* orthorhombic Ir-Co-Al compound Ir5CoAl6(010) slab (space group Cmmm, orthorhombic), thickness t = 12.7 Å: PBE density of states N(E) averaged over approximately E_F ± 0.2 eV 0.326 states/eV per atom, spin polarisation near the Fermi level -1.53 %, highest spin moment of any atom 0.236 Bohr magnetons
* CdI2-type MgI2 (space group P-3m1), sheet, 2 layers: LDA CBM depth below vacuum 2.94 eV
* Si: PBE volume per atom 20.4 Å3/atom [experiment: volume 20.02 Å³/atom (298 K, diffraction)]
* Au2InGa2 (space group P63/mmc), neutral Au-on-In antisite, 30-atom cell: r²SCAN density of states N(E) averaged over approximately E_F ± 0.4 eV 0.334 states/eV per atom
* Ru2Al3 (space group I4/mmm), (001) surface, 14.2 Å film: PBE (remark: doubtful: the k-mesh, or the interpolation on it, may be too coarse) WF 3.37 eV
* monoclinic cadmium magnesium telluride CdMg5Te6 (space group C2, monoclinic), Sb on the Mg site (site 3 of 3), substitution level 1/15: PBE (remark: doubtful: it includes the strain energy of another functional's geometry) ΔE_sub 2.22 eV
* monoclinic HfZrGe2O8 (space group C2, monoclinic), neutral O-site vacancy (site 2 of 2), calculated in a cell of 24 atoms: HSE06@PBE calculated maximum gap around the Fermi energy 4.021 eV, calculated energy gap between occupied and unoccupied states 4.021 eV
* tetragonal K-Bi compound KBi2 (space group I41/amd, tetragonal), (001) biaxial strain, ε_∥ = +3.6%: LAK (remark: doubtful: it relaxed to a cell whose proportions differ from the given one's by over 8%) density of states N(E) averaged over approximately E_F ± 0.4 eV 0.535 states/eV per atom
* orthorhombic Pb2SnSe2Te(010) slab (space group Imm2, orthorhombic), thickness t = 6.2 Å: PBEsol average distance from each atom to its closest neighbor 2.827 angstrom, z_max − z_min of the slab's atomic positions 3.589 angstrom, shortest nearest-neighbor distance 2.699 angstrom
* monoclinic hafnium zirconium bromide HfZrBr8 (space group P2, monoclinic), Se on the Br site (site 2 of 4), substitution level 1/32: PET-OMat-S+D3(BJ) (machine-learned potential) ΔE_sub 2.55 eV
* guanajuatite (Bi2Se3): HSE06@PBE calculated bandgap energy 1.51 eV [experiment: Bi2Se3 (trigonal layered, R-3m): band gap 0.2 eV (optical measurement)]
* trigonal BaSr2Si6N2O12 (space group P-3, trigonal): MACE-MPA-0+D3(BJ) (machine-learned potential) volume per atom 13.2 Å3/atom
* tetragonal Fe-Co compound FeCo4(110) slab (space group I4/mmm, tetragonal), thickness t = 5.3 Å: EAM (force field) surface energy 2.00 J/m^2
* monoclinic PbSiGe2 (space group Cm, monoclinic): PBEsol volume per atom 25.9 Å3/atom
* orthorhombic zirconium titanium oxide ZrTiO4(100) slab (space group Pmn21, orthorhombic), thickness t = 7.8 Å: rigid-ion Morse (force field) surface energy 0.90 J/m^2
* orthorhombic SiC (space group Amm2, orthorhombic), vanadium on the Si site (next to 4 C), biaxially strained by +3% in the ordered crystal's own (001) plane, 1 out of 16: PBEsol total magnetization of the cell 1 Bohr magnetons, highest spin moment of any atom 0.923 Bohr magnetons
* orthorhombic titanium silicide TiSi (space group Cmmm, orthorhombic), W on the Ti site, substitution level 1/16: r²SCAN unit-cell parameter a 3.595 angstrom, b-axis lattice constant 4.217 angstrom, c 3.797 angstrom, average nearest-neighbor distance at the 12-coordinate dopant site 2.735 angstrom, change in cell volume per atom 0.034 %
* orthorhombic Ta5NbC3N3(010) slab (space group Amm2, orthorhombic), thickness t = 4.5 Å: r²SCAN density of states N(E) averaged over approximately E_F ± 0.2 eV 0.972 states/eV per atom
* monoclinic TaWS2Te2 (space group Cm, monoclinic): vdW-DF-cx volume per atom 21.6 Å3/atom
* trigonal hafnium zirconium selenide Hf4ZrSe10 (space group P-3m1, trigonal), Sb on the Se site (site 3 of 5), 10% Sb substitution: vdW-DF calculated energy gap between occupied and unoccupied states 0.000 eV
* gallium nitride GaN, (10-10) slab, thickness t = 5.6 Å: HSE06@PBE CBM depth below vacuum 3.63 eV [experiment: electron affinity 4.06 eV ((10-10) face, scanning tunnelling spectroscopy in vacuum)]
* bulk Janus 3R-MoSSe, sheet, 1 monolayer: r²SCAN electron band mass 0.54 m_0
* orthorhombic CdMgZn2Se2Te2 (space group Cmm2, orthorhombic), neutral Mg-on-Zn antisite defect, 32-atom simulation cell, with respect to the elemental phases: PBE formation energy E_f -0.98 eV
* α-NaAlO2 (space group R-3m, rhombohedral), neutral Al-site vacancy, biaxially strained by +1.2% in the (0001) plane (ordered-cell indices), supercell of 28 atoms: PBE total magnetization of the cell 3 Bohr magnetons, highest spin moment of any atom 0.242 Bohr magnetons